First-principles data

In the lab, HfO2 (monoclinic, P21/c) at ambient pressure shows a smallest direct gap of 5.61 eV (powder, 300 K, diffuse reflectance). According to RS-DDH, baddeleyite-type hafnia (external pressure of 4 GPa) has a calculated smallest valence-to-conduction band gap at the same k-point of 6.278 eV. At the PET-MAD-S 1.6 (machine-learned potential) level, ZnLiRbF6 (P312, #149) shows a volume of 16 Å3/atom. At the r2SCAN meta-GGA level, MgCdTe2 (P-4m2) (at 1 GPa) shows a ΔV/V of -2.378 %. Experimentally, unstrained CdTe (F-43m) has a volume of 34.01 Å³/atom (diffraction). At the MS2 level, zinc-blende CdTe (F-43m) (+1.6% uniaxial strain along [110]) shows a volume of 35 Å3/atom. According to DFT (PBEsol), GaAl2PBi2 (Imm2, #44) has a lowest zone-center optical phonon frequency (negative if imaginary) of 37.76 cm⁻¹. According to rVV10, Al4MgSr (P6/mmm, #191) (uniaxially strained by +2% along [11-20], zero transverse strain) (remark: doubtful: the k-mesh, or the interpolation on it, may be too coarse) has an energy difference ΔE with respect to the unstrained lattice of 1.986 meV per atom and a uniaxial stress (tension positive) of 1.615 GPa. According to HSE06 hybrid DFT, Al2VHf (I4/mmm, #139) has a DOS near EF (about ±0.2 eV) of 0.410 states/eV per atom and an average band velocity magnitude at EF of 5.115 10⁵ m/s. At the DFT-LDA level, YPt2Li (I4/mmm) shows a DOS near EF (about ±0.2 eV) of 0.418 states/eV per atom and an average band velocity magnitude at EF of 6.047 10⁵ m/s. According to DFT-LDA, CuCaCN (P4/nmm, #129) has a DOS near EF (about ±0.2 eV) of 0.361 states/eV per atom. According to r2SCAN meta-GGA, Y2ScPt6Pd3 (C2/m) (-1.5% biaxial strain in the (010) plane) (remark: without LO-TO splitting) has an ω_max(Γ) of 232 cm⁻¹. At the r2SCAN+rVV10 level, ZrYSb (I4/mmm, #139) shows a DOS near EF (about ±0.4 eV) of 0.878 states/eV per atom. According to DFT (PBEsol), ordered Sc0.5Ga0.5N (R-3m, #166) (remark: without LO-TO splitting) has an ω_max(Γ) of 639 cm⁻¹. At the HSE06+D3(BJ) level, SbN2SeS (C2/m) shows a formation energy of -0.1 eV per atom. According to HSE06 hybrid DFT, Ga2S3 (Pbcn) has a lowest zone-center optical phonon frequency (negative if imaginary) of 76.41 cm⁻¹. At the DFT (PBEsol) level, Cu2PdSr (R-3m, #166) shows a volume of 20 Å3/atom. According to MACE-MPA-0+D3(BJ) (machine-learned potential), ZnCd3S3Te (Pm, #6) has a lowest zone-center optical phonon frequency (negative if imaginary) of 36.47 cm⁻¹.